Formula & Symmetry & Case & Method & Remark & Calculated bandgap energy [eV] & expt. \\
\hline
ilmenite-type MgGeO₃ & - & at a pressure of 6 GPa & PBE0@PBE & - & 6.83 & MgGeO3 (Pbca) at ambient pressure: optical gap 5.68 eV (polycrystal, 295 K, diffuse reflectance) \\
Ba1 Ca1 O6 Ta2 & P4/mmm & at a pressure of 10 GPa & r2SCAN meta-GGA & - & 0.00 & - \\
FeSi-type OsSi & P213 & +2% biaxial strain in the (111) plane & B3LYP & - & 1.50 & unstrained OsSi (P213): band gap 0.34 eV (direct) \\
rutile TiO2 & P42/mnm & - & GW (G0W0@PBE) & - & 3.14 & band gap 3.05 eV (rutile) \\
Fe2 Mo1 & P6₃/mmc & +3% equibiaxial strain in (101̄0), other strain components zero & DFT (PBEsol) & doubtful & 0.00 & - \\
Bi2 Ge1 Sb2 Se7 & P3m1 & - & r2SCAN+rVV10 & - & 0.31 & - \\
Ni2 S1 Te1 & R3m & ε_biax = -3.6% in the (0001) plane & PBE+D3(BJ) & - & 0.00 & - \\
Ba1 Hf1 O6 Sn1 Sr1 & F4̄3m & -0.75% uniaxial strain parallel to [110] & HSE06@PBE & - & 5.97 & - \\
wurtzite MgTe & - & at a pressure of 3 GPa & GW (G0W0@LDA) & - & 3.80 & MgTe (β, wurtzite, P63mc) at ambient pressure: band gap 3.49 eV (direct) \\
B2 In1 N3 & Cmcm & - & DFT-LDA & - & 0.76 & - \\
Ge1 O8 Si3 & P3 & - & HSE06 hybrid DFT & - & 6.62 & - \\
Ti2V2Si3Ge & Pm & +2.4% uniaxial strain along [100] & PW91 & - & 0.00 & - \\